formula; space group; case; functional; remark; result; experiment
BaCaPb; P4/nmm, tetragonal; (101) surface, 8.9 Å film; N12-SX; doubtful: the gap is so narrow that the bands may be crossed or inverted; calculated VBM–CBM gap 0.11 eV; -
Cs₄NiO₄; C2/m, monoclinic; -; PBEsol+SOC; -; calculated VBM–CBM gap 0.00 eV; -
ordered Cu₂HgGeTe₁.₅S₂.₅; Pm, monoclinic; -; DFT-r2SCAN; -; "volumetric mass density 6.049 g/cm3; mean nearest-neighbor separation 2.383 angstrom; cell parameter a 6.674 angstrom; unit-cell edge length b 8.113 angstrom; c-axis length 6.812 angstrom; β (conventional cell) 90.02 deg"; -
Mg₃Cd₃Se₄Te₂; P3m1, trigonal; -; DFT-r2SCAN; -; "cell parameter a 4.382 angstrom; c-axis length 21.47 angstrom"; -
Y₄AlSiNO₈; P2₁/c, monoclinic; S substituting for N (S_N), 1 in 4; revPBE0; -; "calculated widest gap in the density of states around E_F 3.123 eV; calculated energy gap between occupied and unoccupied states 2.456 eV; total spin moment per cell 1 μ_B; maximum site-projected spin moment 0.104 μ_B"; undoped Y4AlSiNO8 (P21/c): band gap 4.56 eV (powder, 295 K, diffuse reflectance)
Ti5Ta5Si6; Amm2; neutral Ti vacancy (8-fold site), 32-atom cell, from the pure elements; r2SCAN+SOC; doubtful: it includes the strain energy of another functional's geometry; defect formation energy 2.69 eV; -
YInI₆; -; neutral missing I atom (v_I) in a sheet, 32-atom cell; WC; doubtful; calculated widest gap in the density of states around E_F 1.411 eV; -
brownmillerite Sr₂In₂O₅; Ima2, orthorhombic; Al substituting for In (Al_In) (6-fold site), 1 in 8; r2SCAN+SOC; doubtful: it includes the strain energy of another functional's geometry; energy of substitution -3.36 eV; -
Mg₂SiO₄; P-3m1, trigonal; Ga substituting for Mg (Ga_Mg) (site 1 of 2), 1 in 12; DFT-r2SCAN; -; "total spin moment per cell 1 μ_B; maximum site-projected spin moment 0.400 μ_B"; -
SrTi₂O₅; C2, monoclinic; neutral missing Ti atom (v_Ti) (site 1 of 3), 48-atom cell; DFT-HSE06; -; "mean radial displacement of the defect's first coordination shell (positive outward) -0.114 angstrom; max. displacement of host atoms 0.921 angstrom"; -
ordered Zr₂Se₀.₅S₀.₅; C2/m, monoclinic; -; PET-OMAD-S (machine-learned potential); -; "polycrystalline shear modulus in the Voigt-Reuss-Hill approximation 49.15 GPa; Young's modulus E in the Hill approximation 127.8 GPa; maximum zone-centre vibrational frequency of the computational cell 292.4 cm⁻¹; enthalpy of mixing ΔH_mix from the P63/mmc end members Zr₂S and Zr₂Se 12.56 meV per atom; Voigt-Reuss-Hill Poisson ratio ν_VRH 0.300; isotropic aggregate V_P 5.164 km/s"; -
Rb2SbF5; Cmcm; (001) surface, 6.8 Å film; DFT-r2SCAN; -; calculated VBM–CBM gap 4.78 eV; -
CoNi₂Si₆; C2/m, monoclinic; (100) surface, 3.8 Å film; DFT-r2SCAN; -; electron work function 4.70 eV; -
FePt₃Ni₈; P2/m, monoclinic; -; DFT-PBEsol; -; "electronic density of states near the Fermi level (within about 0.4 eV) 1.307 states/eV per atom; spin polarization near the Fermi level -46.68 %; maximum site-projected spin moment 2.929 μ_B"; -
GaAlNAs; P222₁, orthorhombic; Sb substituting for As (Sb_As), 1 in 8; DFT-r2SCAN; -; electronic density of states near the Fermi level (within about 0.4 eV) 0.139 states/eV per atom; -
CdPbO₃; R-3, rhombohedral; (0001) surface, 10.0 Å film; DFT-PBEsol; -; ionization potential 6.61 eV; -